[DFT (r2SCAN)] Ru5CoTa2 (I4/mmm): volume per atom = 14.1 Å^3/atom
[rev-vdW-DF2] ordered W0.5Mo1.5Ta0.5Nb0.5 (Cmm2): volume per atom = 16.3 Å^3/atom
[SG4] Al6N3PAs2 (P31m): volume per atom = 15.4 Å^3/atom
[r2SCAN+D4] In5N2P2As (Imm2): volume per atom = 21.3 Å^3/atom
[MACE-MPA-0 (machine-learned potential)] Ca6InGaO2 (Fm-3m): volume per atom = 23.0 Å^3/atom
[DFT (r2SCAN)] CdCu4Sc (F-43m): volume per atom = 14.2 Å^3/atom
[PET-OMat-S (machine-learned potential)] MgO (Fm-3m), +3.6% biaxial strain in the (110) plane: volume per atom = 10.2 Å^3/atom [measured: unstrained MgO (Fm-3m): volume 9.33 Å³/atom (diffraction)]
[hybrid DFT (HSE06)] InWTi2 (P4/mmm), +3% uniaxial strain along [110]: volume per atom = 17.5 Å^3/atom
[PET-OMat-S (machine-learned potential)] W5Ti3 (Cmmm): volume per atom = 16.0 Å^3/atom
[r2SCAN+rVV10] PbGeS2 (Amm2): volume per atom = 22.6 Å^3/atom
[DFT (r2SCAN)] Pd4S3O (I-42m): volume per atom = 17.0 Å^3/atom
[DFT (PBEsol)] MgBe2SeS2 (Cc), -1.2% uniaxial strain along [001]: volume per atom = 17.5 Å^3/atom
[EAM (force field)] ZrTaAg (P4/nmm): volume per atom = 19.5 Å^3/atom
[SevenNet-l3i5 (machine-learned potential)] Zr2CB (P4mm): volume per atom = 13.9 Å^3/atom
[GFN1-xTB (tight binding)] C5Si3 (Cm): volume per atom = 9.7 Å^3/atom
[PET-OMat-S (machine-learned potential)] ZnBeS2 (P-4m2), at 3 GPa: volume per atom = 16.6 Å^3/atom